DFT results

tetragonal La$_{2}$Zn$_{5}$Al$_{3}$ (P$\bar{4}$m2, #115), external pressure of 3 GPa
functional: optB88-vdW
calculated band gap E$_{g}$: 0.00 eV

monoclinic Ag$_{2}$P$_{2}$O$_{7}$ (C2/m, #12)
functional: HSE06 hybrid DFT
calculated band gap E$_{g}$: 0.44 eV

rhombohedral FeZnPb$_{2}$O$_{6}$ (R3, #146), [0001] axis strained uniaxially by +3%
functional: HSE06 hybrid DFT
calculated band gap E$_{g}$: 0.00 eV

rhombohedral Cu$_{3}$TaS$_{3}$Te (R3m, #160)
functional: DFT-LDA
calculated band gap E$_{g}$: 1.49 eV

monoclinic HfTiSe$_{4}$ (C2/m, #12)
functional: HSE06 hybrid DFT
calculated band gap E$_{g}$: 0.49 eV

CuAgIrBr6 (R3), +2.4% biaxial strain in the (0001) plane
functional: HSE06+D3(BJ)
calculated band gap E$_{g}$: 0.00 eV

IrGeTe4 (P2/m)
functional: HSE06 hybrid DFT
calculated band gap E$_{g}$: 0.00 eV

RuGe2 (Cmce)
functional: HSE06 hybrid DFT
calculated band gap E$_{g}$: 0.00 eV

orthorhombic Cd$_{2}$Y$_{4}$Au$_{4}$ZnAgIn$_{6}$ (Imm2, #44)
functional: HSE06 hybrid DFT
calculated band gap E$_{g}$: 0.00 eV

titanite-type CaGe$_{2}$O$_{5}$ (C2/c, #15), sheared by +1.8% between the [100] and [010] axes
functional: PBEsol0
calculated band gap E$_{g}$: 5.29 eV

orthorhombic Y$_{3}$Li$_{4}$Ge$_{4}$ (Immm, #71), in the unit cell of Y$_{3}$Cu$_{4}$Ge$_{4}$
functional: vdW-DF-cx
calculated band gap E$_{g}$: 0.00 eV

Na2LiSbSe4 (I-4)
functional: TASK
calculated band gap E$_{g}$: 2.00 eV

cubic Ta$_{3}$TiRh$_{4}$Cu$_{16}$ (P$\bar{4}$3m, #215), external pressure of 4 GPa
functional: r2SCAN meta-GGA
calculated band gap E$_{g}$: 0.00 eV

trigonal NiPdAu$_{7}$ (P$\bar{3}$1m, #162)
functional: DFT (PBEsol)
calculated band gap E$_{g}$: 0.00 eV

wolframite-type manganese molybdate (P2/c, #13)
functional: LC-ωPBE
calculated band gap E$_{g}$: 6.52 eV

BaCdSb2 (P4/nmm), on the lattice of BaZnSb2
functional: DFT (PBEsol)
calculated band gap E$_{g}$: 0.00 eV

Li2CaGeSe4 (I-42m)
functional: evGW@r²SCAN
calculated band gap E$_{g}$: 3.01 eV

PbH3Cl (Cmc21)
functional: HSE06+D3
calculated band gap E$_{g}$: 4.86 eV

tetragonal Pb$_{5}$S$_{2}$SeTe$_{2}$ (I4mm, #107), biaxially strained by +2% in the (110) plane
functional: HSE06 hybrid DFT
calculated band gap E$_{g}$: 1.13 eV

trigonal Sn$_{3}$S$_{4}$Te$_{2}$ (P$\bar{3}$m1, #164)
functional: HSE06 hybrid DFT
calculated band gap E$_{g}$: 0.00 eV

rhombohedral AuAg$_{6}$ (R$\bar{3}$m, #166), external pressure of 10 GPa
functional: LDA (VWN)
calculated band gap E$_{g}$: 0.00 eV

M'-yttrium tantalate (P2/c, #13), sheared by +2.4% between the [100] and [010] axes
functional: HSE06 hybrid DFT
calculated band gap E$_{g}$: 5.77 eV
experiment: unstrained YTaO4 (P2/c): band gap = 5.1 eV (powder, absorption edge and luminescence excitation)

V2PdSi2 (P4/mbm)
functional: r²SCAN+rVV10
calculated band gap E$_{g}$: 0.00 eV

SnSb3 (R-3m), -2% uniaxial strain along [11-20]
functional: TASK
calculated band gap E$_{g}$: 0.00 eV